Calculated properties

r²SCAN run on Cs2MoF5 (P4/mmm), -0.75% biaxial strain in the (001) plane (remark: not the ground state) finished: volume = 22.7 Å3/atom
r²SCAN run on BaBe2PAs (I4mm) finished: harmonic mean of the directional hole effective masses = 0.201 m_e
HSE run on In2Ga2P3Sb (Cmm2) finished: computed Eg^dir = 0.748 eV
r²SCAN run on YInF6 (Fm-3m) finished: volume = 19.1 Å3/atom
HSEsol run on Co2N (Pnnm) finished: computed E_gap = 0.00 eV
MS-B86bl run on BaLa2Ir (R3m) finished: near-Fermi-level density of states (DOS, window half-width ≈ 0.2 eV) = 0.938 states/eV per atom, mean Fermi velocity ⟨vF⟩ = 2.910 10⁵ m/s
DFT-LDA run on HfZrTi2N4 (I4/mmm) finished: near-Fermi-level density of states (DOS, window half-width ≈ 0.2 eV) = 0.399 states/eV per atom
MACE-MPA-0 (machine-learned potential) run on DyCu3Ga2 (P6/mmm) finished: formation energy per atom = -0.32 eV atom⁻¹
GGA-PBEsol run on Cu2InGaO4 (P2/m) finished: elastic-constant Debye temperature TD = 395.8 K
OFR2 run on scheelite-type hafnium silicate (I41/a), +1.2% biaxial strain in the (110) plane finished: total energy per atom referenced to zero strain = 3.588 meV per atom, direction-averaged in-plane stress σip (positive for tension) = 5.259 GPa
HISS run on triclinic copper tungstate (remark: not the ground state) finished: volume = 11.1 Å3/atom [experiment: volume 11.10 Å³/atom (diffraction)]
r2SCAN+D3(BJ)-ATM run on La2OTe2 (Ibam) finished: formation energy per atom = -2.57 eV atom⁻¹
GGA-PBEsol run on MgZn3Se2Te2 (Amm2) finished: volume = 26.1 Å3/atom
PBEsol+DMFT run on Pt2Pd2Cd (Immm) finished: highest long-lived on-site d-electron moment in the paramagnetic (PM) phase = 0.057 Bohr magnetons, largest instantaneous d-shell moment m_inst = 0.694 Bohr magnetons, quasiparticle mass enhancement factor m*/mb = 1.055
optB88-vdW run on Ta3VMo2 (P4/mmm) finished: formation energy per atom = -0.12 eV atom⁻¹
optB88-vdW run on Mo3Ag (Immm) finished: near-Fermi-level density of states (DOS, window half-width ≈ 0.2 eV) = 0.834 states/eV per atom, mean Fermi velocity ⟨vF⟩ = 3.976 10⁵ m/s
GGA-PBEsol run on CaSrMgMoO6 (F-43m) finished: softest optical mode frequency at q = 0 (negative if unstable) = -186.5 cm-1, ε∞ (isotropic average) = 4.997, n∞ (orientational average) = 2.235, birefringence Δn (ne − no) = 0.000
PBEsol+SOC run on Co4Ir2Ni3 (C2/m) (remark: doubtful: it includes the strain energy of another functional's geometry) finished: E_mix (ref. Ir2Ni and Co2Ni, both P-3m1) = 24.82 meV per atom
r²SCAN run on BaO (barium oxide) (P63/m) finished: energy difference ΔE vs. the rock salt (B1) structure = 152.5 meV per atom
r²SCAN run on wurtzite zinc telluride (P63mc), +2.25% shear strain between [1-100] and [11-20] finished: total energy per atom referenced to zero strain = 1.114 meV per atom, shear stress σs = 0.553 GPa
HSE run on Pb3Sn3SeS5 (Cm), +1.5% biaxial strain in the (100) plane, other dimensions held (remark: without LO-TO splitting) finished: highest optical phonon frequency at Γ = 238 cm-1
HSE run on K2CuIrH6 (P-3m1), -0.5% biaxial strain in the (0001) plane finished: length of lattice vector a = 5.705 Å, lattice parameter c = 4.993 Å, density ρ = 4.012 g/cm³, nearest-neighbor distance averaged over all atoms = 1.953 Å, shortest Ir nearest-neighbour distance = 1.681 Å, longest Ir–X distance (X = first-shell neighbor) = 1.681 Å
HSE run on SrGa4 (I4/mmm) finished: softest optical mode frequency at q = 0 (negative if unstable) = -36.76 cm-1
PET-OMat-S (machine-learned potential) run on In5AlN3P3 (P3m1) finished: GH = 37.05 GPa, E_Hill = 96.56 GPa, elastic stiffness coefficient c11 = 131.7 GPa, elastic stiffness coefficient c12 = 54.00 GPa, elastic stiffness coefficient c13 = 51.66 GPa, elastic stiffness coefficient c33 = 159.5 GPa
r2SCAN+D3(BJ) run on MgAuGaSe3 (Cm) (remark: doubtful: it includes the strain energy of another functional's geometry) finished: formation energy per atom = -0.70 eV atom⁻¹
HSE run on BaAlGaB2O7 (R3), +2.4% uniaxial strain along [11-20], other dimensions held finished: computed E_gap = 6.01 eV
PET-OMat-S (machine-learned potential) run on MoCo3 (Pm-3m) finished: formation energy per atom = -0.01 eV atom⁻¹ [experiment: MoCo3 (P63/mmc): formation enthalpy -21.2 kJ/mol, or -0.05493 eV/atom (298 K, solid-electrolyte emf data)]
PBEsol+DMFT run on PdRh2 (Immm) finished: highest long-lived on-site d-electron moment in the paramagnetic (PM) phase = 0.224 Bohr magnetons, largest instantaneous d-shell moment m_inst = 1.319 Bohr magnetons, quasiparticle mass enhancement factor m*/mb = 1.277
r²SCAN run on ordered Cd0.4Hg0.6S (R3m) finished: formation energy per atom = -0.47 eV atom⁻¹
r²SCAN run on Sr2ZnGa3 (Cm) finished: volume = 23.4 Å3/atom
GGA-PBEsol run on Ag3PtCu2Al2 (Fmmm) finished: aggregate shear-wave velocity VS = 1.931 km s⁻¹, elastic-constant Debye temperature TD = 266.3 K
GGA-PBEsol run on HfAuGa (F-43m) finished: average electron effective mass = 0.36 m_e